When 1T-TiTe2 (space group P-3m1) (under uniaxial strain of +1.5% in the [1-100] direction) is calculated with LDA (remark: without LO-TO splitting), the ω_max(Γ) is 275 1/cm.
We ran optB88-vdW on PtS6F2 (space group C2/m) (remark: without LO-TO splitting) and found that its ω_max(Γ) is 516 1/cm.
When Sr4SnAs (space group Cmcm) is calculated with r²SCAN (remark: without LO-TO splitting), the ω_max(Γ) is 162 1/cm.
When BaCdSe2 (space group P6_3/mmc) is calculated with r²SCAN (remark: without LO-TO splitting), the ω_max(Γ) is 181 1/cm.
Experiment gives Cu2ZnSnS4 (I-4) a highest zone-centre phonon of 352 cm⁻¹ (single crystal, polarised Raman scattering). We ran LDA on Cu2ZnSnS4 (space group I-42m) (remark: without LO-TO splitting) and found that its ω_max(Γ) is 351 1/cm.
When Zr3NiO (space group Cmcm) (+0.75% biaxial strain in the (010) plane) is calculated with PET-OMAD-S (machine-learned potential) (remark: without LO-TO splitting), the ω_max(Γ) is 441 1/cm.
When BaCdCO3F2 (space group P6_3/m) is calculated with SevenNet-0 (machine-learned potential) (remark: without LO-TO splitting), the ω_max(Γ) is 1408 1/cm.
When CoCu5 (space group P4/mmm) (under uniaxial strain of +1.5% in the [001] direction) is calculated with PBEsol (remark: without LO-TO splitting), the ω_max(Γ) is 264 1/cm.
We ran PBEsol on PbSb2O6 (space group C2/m) (remark: without LO-TO splitting) and found that its ω_max(Γ) is 735 1/cm.
When LiAlS2 (space group I-42d) is calculated with PET-OMAD-S (machine-learned potential) (remark: without LO-TO splitting), the ω_max(Γ) is 430 1/cm.
We ran PBEsol on TiV4W (space group F-43m) ((001) in-plane biaxial strain of -1%) (remark: without LO-TO splitting) and found that its ω_max(Γ) is 406 1/cm.
We ran PET-OMAD-S (machine-learned potential) on Ca2ZnGa3Al4 (space group P-4m2) (remark: without LO-TO splitting) and found that its ω_max(Γ) is 345 1/cm.